Task: estimate the rev-vdW-DF2 result for Cd2Hg2STe3 (P3m1) (-0.5% biaxial strain in the (0001) plane).
Answer: volume 33.7 Å^3/atom

Task: estimate the PET-OMat-S (machine-learned potential) result for Au2Ga2LaPd (P-3m1).
Answer: volume 20.2 Å^3/atom

Task: estimate the HSE result for AlNiPt (P3m1).
Answer: volume 13.3 Å^3/atom

Q: What does HSE06+D3(BJ) give for C4H4TlI3N2 (P-1) (-1.5% uniaxial strain along [010])?
A: The volume is 19.9 Å^3/atom.

Q: What does SevenNet-l3i5 (machine-learned potential) give for Al5N3O3 (Pmm2)?
A: The volume is 11.6 Å^3/atom.

Q: What does GGA-PBEsol give for Au3Mo (R-3m)?
A: The volume is 16.5 Å^3/atom.

Q: What does MACE-MPA-0 (machine-learned potential) give for Ag7Mo (I4/mmm) (remark: not the ground state)?
A: The volume is 17.9 Å^3/atom.

Q: What does r²SCAN give for InMnNNi2 (P4/mmm) (remark: doubtful)?
A: The volume is 12.0 Å^3/atom.

Q: What does MACE-MPA-0 (machine-learned potential) give for C4HfPTi4 (I4/mmm)?
A: The volume is 11.9 Å^3/atom.

Q: What does HSE give for Au3Ta (I4/mmm)?
A: The volume is 17.2 Å^3/atom.

Q: What does PBE+U give for F9K3MnZn2 (P63/mmc)?
A: The volume is 15.2 Å^3/atom.

Task: estimate the r²SCAN result for Hf3P4Sc (P3m1).
Answer: volume 18.2 Å^3/atom

Q: What does r²SCAN give for La3BiSe2 (P-3m1)?
A: The volume is 31.1 Å^3/atom.

Task: estimate the r²SCAN result for Ti3VSi2N2 (P-3m1).
Answer: volume 12.0 Å^3/atom

Task: estimate the r²SCAN result for InMnRh2 (P4/mmm).
Answer: volume 15.3 Å^3/atom

Q: What does HSE give for LaLiO6Ti2 (R3)?
A: The volume is 11.3 Å^3/atom.

Q: What does rev-vdW-DF2 give for Hf2Se6Sn (C2/m)?
A: The volume is 26.2 Å^3/atom.

Q: What does GGA-PBEsol give for Co12MoTaTi2 (Fmm2)?
A: The volume is 11.3 Å^3/atom.

Task: estimate the r²SCAN result for In4Ni3PdSr4 (Pm) (-2% biaxial strain in the (010) plane).
Answer: volume 23.3 Å^3/atom

Task: estimate the rev-vdW-DF2 result for NbSSe7W3 (Cm).
Answer: volume 20.6 Å^3/atom

Task: estimate the r2SCAN+D3(BJ) result for Ti2SnPtS8 (P2/m) (-1% biaxial strain in the (001) plane).
Answer: volume 20.0 Å^3/atom

Task: estimate the MACE-MPA-0 (machine-learned potential) result for FeO4Y2 (I4/mmm).
Answer: volume 12.7 Å^3/atom

Task: estimate the PET-OMat-S (machine-learned potential) result for NpSbSe (P4/nmm).
Answer: volume 25.3 Å^3/atom

Task: estimate the rVV10 result for C5H13Cl3N2Mg (P21).
Answer: volume 11.0 Å^3/atom

Q: What does GGA-PBEsol give for Cu3Zr5 (P4/mmm) (+1.5% biaxial strain in the (001) plane)?
A: The volume is 18.4 Å^3/atom.

Task: estimate the r²SCAN result for Heusler AlCo2Nb (Fm-3m) (-1.5% uniaxial strain along [001]).
Answer: volume 13.0 Å^3/atom

Q: What does HSE give for Cl6KNa2Y (R3) (-3% biaxial strain in the (0001) plane)?
A: The volume is 27.9 Å^3/atom.

Q: What does r²SCAN give for GePdSiY (Cmcm)?
A: The volume is 18.7 Å^3/atom.

Q: What does rVV10 give for C2H8CdN2O4Te2 (P21/c) (at 8 GPa)?
A: The volume is 10.9 Å^3/atom.

Q: What does GGA-PBEsol give for MoO4Pd (P2/c)?
A: The volume is 11.1 Å^3/atom.

Task: estimate the CHGNet 0.3.0 (machine-learned potential) result for Mg4O7Zn3 (R3m) (-3% biaxial strain in the (11-20) plane).
Answer: volume 9.5 Å^3/atom

Task: estimate the GGA-PBEsol result for Br6K2Pt (P4/mnc).
Answer: volume 29.6 Å^3/atom
Measurements on Br6K2Pt (Fm-3m) find a volume of 30.80 Å³/atom (diffraction).